First-principles data

Formula & Symmetry & Method & Result & expt. \\
\hline
monoclinic HfTa2Nb4N7 & C2/m, monoclinic & DFT (PBE) & a-axis length 10.34 angstrom; b-axis length 3.094 angstrom; c lattice constant 9.629 angstrom & - \\
FeCoNi & P3m1 & DFT (PBEsol) & a-axis length 2.460 angstrom; c lattice constant 6.101 angstrom & - \\
FeB-type TiSi & Pnma & DFT (PBEsol) & a-axis length 6.455 angstrom; b-axis length 3.621 angstrom; c lattice constant 4.963 angstrom; mass density 4.349 g cm⁻³; average nearest-neighbor distance 2.467 angstrom; shortest interatomic distance 2.391 angstrom & a = 6.55, b = 3.64, c = 4.99 Å (published cell of synthetic TiSi, on the paper's own axes), density 4.21 g/cm³ (X-ray) \\
tetragonal Pt5InP & P4/mmm, tetragonal & DFT (PBEsol) & a-axis length 3.947 angstrom; c lattice constant 6.980 angstrom & a = 3.93, c = 6.95 Å (tetragonal) \\